First-principles data

r²SCAN+rVV10 predicts that C$_{6}$H$_{9}$N$_{5}$O$_{4}$ (P-1) has an average volume per atom of 8.9 A^3/atom. Measurements on it find a volume of 9.39 Å³/atom (298 K, diffraction).

r²SCAN+U gives CuZn3W4O16 (P2) an average volume per atom of 11.0 A^3/atom.